{"formula": "CoRu2Sb", "sg": "P4/mmm", "xc": "DFT-HSE06", "remark": "not the ground state; doubtful: it includes the strain energy of another functional's geometry", "formation energy [eV per atom]": -0.1}
{"formula": "AuInGeSe2S2", "sg": "C2", "case": "3 + 3 superlattice", "xc": "DFT-PBEsol", "formation energy [eV per atom]": -0.3}
{"formula": "Sr2AgPdAu8", "sg": "P-6m2", "case": "1 + 1 superlattice", "xc": "DFT-PBEsol", "formation energy [eV per atom]": -0.4}
{"formula": "Ti6CN2", "sg": "P-31m", "xc": "DFT-PBEsol", "formation energy [eV per atom]": -1.2}
{"formula": "Rb2ZrI6", "sg": "Fm-3m", "xc": "DFT-HSE06", "formation energy [eV per atom]": -1.4}
{"formula": "SnPbSb2O4ICl", "sg": "Amm2", "case": "1 + 1 superlattice", "xc": "MACE-MPA-0 (machine-learned potential)", "formation energy [eV per atom]": -1.3}
{"formula": "delafossite AgInO2", "sg": "R-3m", "xc": "WC", "remark": "doubtful: it includes the strain energy of another functional's geometry", "formation energy [eV per atom]": -1.1}
{"formula": "KBaP", "sg": "F-43m", "xc": "PET-OMat-S (machine-learned potential)", "formation energy [eV per atom]": -0.7}
{"formula": "Fe3CuBi2Sb2Te4", "sg": "Pm", "case": "1/1 SL", "xc": "SevenNet-0 (machine-learned potential)", "remark": "not the ground state; doubtful: it relaxed to a cell whose proportions differ from the given one's by over 8%", "formation energy [eV per atom]": 0.1}
{"formula": "B2 RhGa", "sg": "Pm-3m", "xc": "DFT-r2SCAN", "formation energy [eV per atom]": -0.7, "experimental value": "formation enthalpy -146 kJ/mol (give or take 0.024, by direct synthesis calorimetry)"}
{"formula": "ZrTiSSe3", "sg": "Cm", "xc": "rVV10", "formation energy [eV per atom]": -1.3}
{"formula": "TbYCuInC", "sg": "Pmm2", "case": "2 + 2 superlattice", "xc": "DFT-PBEsol", "formation energy [eV per atom]": -0.3}